{"formula": "Y3BiO3", "sg": "C2/m", "xc": "r²SCAN", "density [g/cm³]": 6.59, "energy above competing phases [meV/atom]": 36, "cohesive energy [eV/atom]": 6.35}
{"formula": "CH₃NH₃TlGe₂Cl₅F", "sg": "P1, #1", "xc": "r2SCAN+rVV10", "volume [Å³ per atom]": 17.4}
{"formula": "Ba3FeW2O12", "sg": "C2/c", "xc": "r2SCAN+U", "bulk modulus [GPa]": 64}
{"formula": "WTeSe", "sg": "P2₁/m, #11", "xc": "r2SCAN+rVV10", "bulk modulus [GPa]": 45}
{"formula": "AlNbSe2I5", "sg": "C2/m", "case": "interstitial H", "xc": "the study of a defect (r2SCAN+rVV10, against HSE06's band edges)", "defect's formation energy in mid-gap, under the growth that favours it [eV]": 0.95}
{"formula": "Be₃ScN₃", "sg": "P3̄1m, #162", "xc": "r²SCAN", "volume [Å³ per atom]": 8.3}
{"formula": "Pa2Ni9P", "sg": "Immm", "xc": "r²SCAN", "volume [Å³ per atom]": 13.0}
{"formula": "YZrN₂", "sg": "P4/nmm, #129", "xc": "r²SCAN", "shear modulus [GPa]": 150, "Young's modulus [GPa]": 362}
{"formula": "SrZrW₂N₆", "sg": "C2/c, #15", "xc": "HSE06", "calculated least direct gap [eV]": 3.12, "calculated band gap with spin-orbit coupling [eV]": 2.79, "density [g/cm³]": 7.15, "energy above competing phases [meV/atom]": -61}
{"formula": "GeSiB5", "sg": "Cm", "xc": "r²SCAN", "formation energy [eV per atom]": 0.00}
{"formula": "Bi₂O₃", "sg": "Pa3̄, #205", "xc": "HSE06", "calculated least direct gap [eV]": 3.79, "experiment": "Bi2O3 (β, tetragonal, P-421c): band gap 2.58 eV"}
{"formula": "Ca₂Rh₂In", "sg": "C2/c, #15", "xc": "r²SCAN", "bulk modulus [GPa]": 71}
{"formula": "Li2GeO3", "sg": "C2/c", "xc": "PBEsol", "shear modulus [GPa]": 83, "Young's modulus [GPa]": 201}
{"formula": "ordered MgTe₀.₂Se₀.₈", "sg": "I4/mmm, #139", "xc": "r²SCAN", "formation energy [eV per atom]": -1.34}
{"formula": "Zr₂PbN", "sg": "P6₃/mmc, #194", "case": "(101̄1) face", "xc": "r²SCAN", "surface energy [J/m²]": 1.27}
{"formula": "BaSrTi₂O₆", "sg": "R3m, #160", "xc": "r²SCAN", "magnetic moment [μB per atom]": 0.00}
{"formula": "LaBe₂Ge₂", "sg": "I4/mmm, #139", "xc": "r²SCAN", "magnetic moment [μB per atom]": 0.00}
{"formula": "Sr₂Ca₄Zn₂As₂Se₅", "sg": "R3̄m, #166", "xc": "G0W0 from r2SCAN (with r2SCAN's spin-orbit coupling added)", "calculated least direct gap by G0W0 with spin-orbit coupling [eV]": 1.60, "calculated excess of the least direct gap over the band gap by G0W0 with spin-orbit coupling [eV]": 0.00}
{"formula": "orthorhombic PdS₂", "xc": "r²SCAN", "shear modulus [GPa]": 24, "Young's modulus [GPa]": 59}
{"formula": "La15AgO24", "sg": "I4/m", "xc": "r²SCAN", "volume [Å³ per atom]": 17.0}
{"formula": "Eu₃ClF₆", "sg": "P6₃/m, #176", "xc": "r²SCAN", "calculated band gap [eV]": 0.00}
{"formula": "normal spinel Mg₂TiO₄", "xc": "r2SCAN, harmonic", "lowest optical phonon at Γ (negative if imaginary) by r2SCAN [cm⁻¹]": 208, "highest phonon at Γ without the LO shift by r2SCAN [cm⁻¹]": 781, "lowest phonon among the waves that double the cell (negative if imaginary) by r2SCAN [cm⁻¹]": 148, "most imaginary phonon (negative, or 0 if there is none) by r2SCAN [cm⁻¹]": 0, "top of the phonon spectrum by r2SCAN [cm⁻¹]": 833, "mean phonon frequency by r2SCAN [cm⁻¹]": 410, "experiment": "Mg2TiO4 (alloy, Fd-3m): highest zone-centre phonon 728 cm⁻¹ (Raman spectroscopy)"}
{"formula": "SnSb₂I₂", "sg": "P3̄m1, #164", "xc": "r2SCAN+rVV10", "density [g/cm³]": 5.38, "energy above competing phases [meV/atom]": 57, "cohesive energy [eV/atom]": 2.65}
{"formula": "MgAl6SiAs8", "sg": "P-42m", "xc": "the study of doping limits (r2SCAN, against HSE06's band edges)", "n-type doping limit below the conduction-band bottom [eV]": 0.66, "p-type doping limit above the valence-band top [eV]": 0.83, "lower doping limit [eV]": 0.66}
{"formula": "NaBa₃BiO₆", "sg": "R3̄c, #167", "xc": "PBEsol", "formation energy [eV per atom]": -2.16}
{"formula": "Ta3Mo3S2", "sg": "P4mm", "case": "no spin", "xc": "r2SCAN+rVV10", "formation energy [eV per atom]": -0.47}
{"formula": "InGeSiAs", "sg": "I2₁2₁2₁, #24", "xc": "r²SCAN", "formation energy [eV per atom]": -0.09}
{"formula": "Pb₇GdTh₇CmCl₄₈", "sg": "P3, #143", "xc": "r2SCAN+rVV10", "formation energy [eV per atom]": -2.15}
{"formula": "Rb(HNO3)2(NO3)", "sg": "P1", "xc": "r2SCAN+rVV10", "formation energy [eV per atom]": -0.70}
{"formula": "Zr₄Ru₇As₆", "sg": "Im3̄m, #229", "case": "(211) face", "xc": "r²SCAN", "work function [eV]": 4.04}
{"formula": "AgBiS₂", "sg": "C2/c, #15", "xc": "r2SCAN+rVV10", "volume [Å³ per atom]": 22.3, "experiment": "AgBiS2 (P-3m1): volume 22.79 Å³/atom (diffraction)"}
{"formula": "Sr₅Hf₂N₆", "sg": "C2/m, #12", "xc": "r²SCAN", "magnetic moment [μB per atom]": 0.00}